First-principles data

With r2SCAN + SOC, we obtain for CrIrRhV [#47] a MAE per unit volume of 0.79 MJ/m³ and a magnetic anisotropy energy (MAE) of 0.27 meV per magnetic atom. With r2SCAN + SOC, we obtain for Cs2CrI2Cl2 [Cmce] a MAE per unit volume of 0.0001 MJ/m³ and a magnetic anisotropy energy (MAE) of 0.0001 meV per magnetic atom. Calculations on Fe5SiB2 [I4/mcm] with r2SCAN + SOC yield a MAE per unit volume of -0.73 MJ/m³ and a magnetic anisotropy energy (MAE) of -0.072 meV per magnetic atom. Experiment gives Fe5SiB2 (I4/mcm) a magnetic anisotropy constant of 0.3 MJ/m³ (roughly, at 300 K, from magnetisation measurements). With r2SCAN + SOC, we obtain for CoRu4Zr5 [#123] a MAE per unit volume of 0.0047 MJ/m³ and a magnetic anisotropy energy (MAE) of 0.0051 meV per magnetic atom. With r2SCAN + SOC, we obtain for CuFe5Pd6 [#71] a MAE per unit volume of 0.053 MJ/m³, a magnetic anisotropy energy (MAE) of 0.011 meV per magnetic atom, a magnetic anisotropy field HK of 0.10 T, a hardness parameter κ of 0.20 and a theoretical (BH)_max of 97 kJ/m³. With r2SCAN + SOC, we obtain for F6MnSnZn [#163] a MAE per unit volume of -0.015 MJ/m³ and a magnetic anisotropy energy (MAE) of -0.013 meV per magnetic atom. With r2SCAN + SOC, we obtain for Cr2GaV4 [#166] a MAE per unit volume of 0.43 MJ/m³ and a magnetic anisotropy energy (MAE) of 0.042 meV per magnetic atom. Calculations on Fe6P4Zn [#38] with r2SCAN + SOC yield a MAE per unit volume of 0.11 MJ/m³ and a magnetic anisotropy energy (MAE) of 0.014 meV per magnetic atom.